How well do first-principles methods describe yaroshevskite (Cu9V4O18Cl2)?

Volume: calculated: r²SCAN+U 13.43 Å³/atom; DFT-r2SCAN 13.36 Å³/atom | expt.: 13.40 Å³/atom (diffraction)